First-principles data

According to DFT (LDA), B2 ScZn [Pm-3m] has a N(E) within ~0.4 eV of E_F of 0.891 states/eV per atom.

At the r²SCAN+D3(BJ) level, HfSnSe₄ [P2/m] shows a N(E) within ~0.4 eV of E_F of 0.208 states/eV per atom and an energy relative to the composition-weighted average of SnSe₂ and HfSe₂ in their P-3m1 forms of 56.27 meV per atom.

At the MS-B86bl level, WNi₃Mg₂ [P4/mmm] shows a N(E) within ~0.4 eV of E_F of 0.559 states/eV per atom.

At the DFT-r2SCAN level, Ca₂Pt₃Zn [R-3m] shows a N(E) within ~0.4 eV of E_F of 0.348 states/eV per atom.

At the DFT-PBEsol level, NbAl [C2/m] shows a N(E) within ~0.4 eV of E_F of 0.483 states/eV per atom and a frequency of the highest optical mode at Γ in the computed cell of 327.9 cm-1.

At the DFT-PBEsol level, Sc₈Zr₂LiZn [I4/mmm] shows a N(E) within ~0.4 eV of E_F of 1.383 states/eV per atom, a Hill-averaged shear modulus G_H of 35.79 GPa, an E_VRH of 90.21 GPa, a C11 of 97.41 GPa, a C12 of 42.32 GPa and a C13 of 48.56 GPa.

At the optB88-vdW level, AuSn [I4/mmm] shows a N(E) within ~0.4 eV of E_F of 0.494 states/eV per atom.

At the DFT-r2SCAN level, La3Zn2Sn2 [Immm] shows a N(E) within ~0.4 eV of E_F of 0.762 states/eV per atom.

According to r²SCAN+D4, Al₆N₄PAs [P3m1] has a N(E) within ~0.4 eV of E_F of 0.078 states/eV per atom.

At the DFT-r2SCAN level, Sc₂RuIr [P4/mmm] shows a N(E) within ~0.4 eV of E_F of 0.474 states/eV per atom, a Hill-averaged shear modulus G_H of 78.05 GPa, an E_VRH of 202.6 GPa, a frequency of the highest optical mode at Γ in the computed cell of 292.9 cm-1, an energy relative to the composition-weighted average of ScIr and ScRu in their Pm-3m forms of -43.12 meV per atom and a polycrystalline Poisson's ratio ν (Hill average) of 0.298.

According to DFT-r2SCAN, La₆Ge₂SeS₃ [C2] has a N(E) within ~0.4 eV of E_F of 0.346 states/eV per atom, a frequency of the highest optical mode at Γ in the computed cell of 230.5 cm-1 and an energy relative to the composition-weighted average of La₃GeSe₂ and La₃GeS₂ in their Immm forms of 2.758 meV per atom.

At the LAK level, HfRu₂TiO₈ [Cmm2] shows a N(E) within ~0.4 eV of E_F of 0.448 states/eV per atom.

According to DFT-PBEsol, Mg₂AgHg₃ [R-3m] has a N(E) within ~0.4 eV of E_F of 0.315 states/eV per atom and a frequency of the highest optical mode at Γ in the computed cell of 209.6 cm-1.

At the DFT (LDA) level, LaRu₂Ge₂N [Fmmm] shows a N(E) within ~0.4 eV of E_F of 0.540 states/eV per atom.

At the r²SCAN+D3(BJ) level, pyrochlore Lu2V2O7 [Fd-3m] (-2.4% uniaxial strain along [110]) shows a N(E) within ~0.4 eV of E_F of 0.207 states/eV per atom, an electron spin polarization in an energy window around E_F of 99.95 %, a maximum local spin moment of 0.879 μ_B, a strain energy per atom of 5.225 meV per atom and a uniaxial stress (tension positive) of -6.506 GPa. When unstrained Lu2V2O7 (Fd-3m) is measured, the ordered moment is 0.97 μB (powder, for V, 5 K, SQUID saturation moment per V).

At the DFT-HSE06 level, Ba4Ga3Si5 [P3m1] shows a N(E) within ~0.4 eV of E_F of 0.327 states/eV per atom, a frequency of the highest optical mode at Γ in the computed cell of 396.2 cm-1 and an energy relative to the composition-weighted average of BaSi₂ and BaGa₂ in their P-3m1 forms of -33.38 meV per atom.

At the DFT-HSE06 level, AlIn5P6 [P-31m] shows a N(E) within ~0.4 eV of E_F of 0.267 states/eV per atom, a Hill-averaged shear modulus G_H of 24.36 GPa, an E_VRH of 66.99 GPa, a frequency of the highest optical mode at Γ in the computed cell of 292.5 cm-1, a polycrystalline Poisson's ratio ν (Hill average) of 0.375 and a longitudinal wave speed c_L in a polycrystal of 4.744 km s⁻¹.

At the SG4 level, Sc₃Ru₂Tl [P4/mmm] shows a N(E) within ~0.4 eV of E_F of 0.461 states/eV per atom.

According to r²SCAN+D3(BJ), PtTe2 [P-3m1] has a N(E) within ~0.4 eV of E_F of 0.372 states/eV per atom and a frequency of the highest optical mode at Γ in the computed cell of 170.9 cm-1.

According to WC, PtCuNi2 [P4/mmm] has a N(E) within ~0.4 eV of E_F of 1.441 states/eV per atom, an electron spin polarization in an energy window around E_F of -25.47 % and a maximum local spin moment of 0.450 μ_B.

According to N12, LaLuScCd3 [I4/mmm] (on the lattice of LaLuScAg3) has a N(E) within ~0.4 eV of E_F of 0.957 states/eV per atom.

At the DFT-PBEsol level, Mn₅HgS₂Te₄ [P3m1] (remark: not the ground state) shows a N(E) within ~0.4 eV of E_F of 0.513 states/eV per atom, an electron spin polarization in an energy window around E_F of -51.16 % and a maximum local spin moment of 4.387 μ_B.

At the DFT-r2SCAN level, Mg₂Pd₃Sn [C2/m] shows a N(E) within ~0.4 eV of E_F of 0.340 states/eV per atom.

At the rVV10 level, TaSiTe [P4/nmm] shows a N(E) within ~0.4 eV of E_F of 0.454 states/eV per atom.

According to DFT-r2SCAN, Zr₄Hf₄SiGe₃ [I4mm] (constrained to the Zr₄Ti₄SiGe₃ lattice) has a N(E) within ~0.4 eV of E_F of 0.583 states/eV per atom.

At the SOGGA11 level, Nb3MoS8 [R3m] shows a N(E) within ~0.4 eV of E_F of 0.644 states/eV per atom.

At the DFT-HSE06 level, HfW₄VN₆ [P3m1] (constrained to the HfTi₄VN₆ lattice) shows a N(E) within ~0.4 eV of E_F of 0.402 states/eV per atom.

According to BEEF-vdW, SnSiC₂ [Cm] has a N(E) within ~0.4 eV of E_F of 0.052 states/eV per atom.

According to rev-vdW-DF2, Zr₃Sc₃Ru₂Pt₄ [I4/mmm] has a N(E) within ~0.4 eV of E_F of 0.657 states/eV per atom.

At the HSE12 level, MnFeSi₈ [Cmmm] shows a N(E) within ~0.4 eV of E_F of 0.163 states/eV per atom, an electron spin polarization in an energy window around E_F of 4.74 % and a maximum local spin moment of 2.299 μ_B.

According to DFT-PBEsol, AgIO₄ [I4₁/a] has a N(E) within ~0.4 eV of E_F of 0.453 states/eV per atom, a Hill-averaged shear modulus G_H of 12.62 GPa, an E_VRH of 35.31 GPa, a C11 of 91.69 GPa, a C12 of 51.47 GPa and a C13 of 46.75 GPa.

According to DFT-PBEsol, NbTa₃Ru₂ [Amm2] has a N(E) within ~0.4 eV of E_F of 0.790 states/eV per atom, a Hill-averaged shear modulus G_H of 89.87 GPa, an E_VRH of 240.6 GPa, a frequency of the highest optical mode at Γ in the computed cell of 247.4 cm-1, a polycrystalline Poisson's ratio ν (Hill average) of 0.339 and a longitudinal wave speed c_L in a polycrystal of 5.060 km s⁻¹.